Calculated properties

[r2SCAN meta-GGA] monoclinic Tl4CO3F2 (space group Cm, monoclinic): calculated density = 7.60 g cm⁻³, decomposition energy (negative if stable) = 62 meV/atom, cohesive energy (E_coh) = 4.05 eV per atom
[r²SCAN+U] tetragonal CrRb2F4 (space group I4/mmm, tetragonal): calculated smallest direct gap = 1.60 eV
[rev-vdW-DF2] rhombohedral YGe2SbSe6 (space group R3, rhombohedral): magnetization M = 0.00 μ_B/atom
[r²SCAN+rVV10] monoclinic RuTlBrF5 (space group P21/m, monoclinic): magnetization M = 0.00 μ_B/atom
[r2SCAN meta-GGA] orthorhombic VCdO3 (space group Cmcm, orthorhombic): ΔEf = -2.10 eV per atom
[r2SCAN meta-GGA] orthorhombic Au2Gd (space group Imma, orthorhombic): calculated density = 13.95 g cm⁻³, decomposition energy (negative if stable) = 52 meV/atom, cohesive energy (E_coh) = 4.42 eV per atom, N(EF) = 0.60 per eV per atom
[rev-vdW-DF2] rhombohedral Bi2O3 (space group R-3c, rhombohedral): cell volume per atom = 16.3 Å3/atom; vs measured: Bi2O3 (P-421c): volume 16.91 Å³/atom (diffraction)
[DFT (PBE)] tetragonal Pt2HfMgSb2 (space group I-42d, tetragonal): calculated band gap Eg = 0.00 eV
[r²SCAN+D3] monoclinic Mg(ClO4)2·4H2O (space group C2/m, monoclinic): magnetization M = 0.00 μ_B/atom
[r²SCAN+rVV10] tetragonal TlF (space group P4/nmm, tetragonal): magnetization M = 0.00 μ_B/atom
[evGW0 from r²SCAN] triclinic SnLi2Cs2O4 (space group P-1, triclinic): minimum direct band gap (evGW0) = 5.63 eV
[HSEsol] trigonal NaK5S3 (space group P3m1, trigonal): calculated smallest direct gap = 3.31 eV, calculated density = 1.85 g cm⁻³, decomposition energy (negative if stable) = 33 meV/atom